Computed values

Calculations on GaCdAg6 in P4/mmm, tetragonal with r2SCAN meta-GGA yield a mean atomic volume of 17 Å³ per atom.
With HSE06 hybrid DFT, we obtain for La2Cu2O5 in Pbam (+2.4% biaxial strain in the (001) plane) a mean atomic volume of 13 Å³ per atom. Experiment gives unstrained La2Cu2O5 (Pbam) a volume of 12.44 Å³/atom (10 K, diffraction).
With MACE-MPA-0+D3(BJ) (machine-learned potential), we obtain for Pb3O4 in Pbam, orthorhombic (biaxially strained by +1% in the (001) plane) a mean atomic volume of 17 Å³ per atom. As measured, unstrained Pb3O4 (P42/mbc) has a volume of 18.20 Å³/atom (293 K, diffraction).
With MS0, we obtain for ordered Mg0.5Cd0.5Te in P-4m2, tetragonal a mean atomic volume of 34 Å³ per atom.
With r2SCAN meta-GGA, we obtain for Sn2IrMg in Cmcm, orthorhombic a mean atomic volume of 20 Å³ per atom.
With PET-MAD-S 1.6 (machine-learned potential), we obtain for Ga2AlN2Sb in P3m1 a mean atomic volume of 16 Å³ per atom.
Calculations on Ti10B5CSi4 in Pm, monoclinic with r2SCAN+D3(BJ) yield a mean atomic volume of 13 Å³ per atom.
Calculations on V2ZrTe4 in C2/m, monoclinic with DFT (PBEsol) (remark: not the ground state) yield a mean atomic volume of 24 Å³ per atom.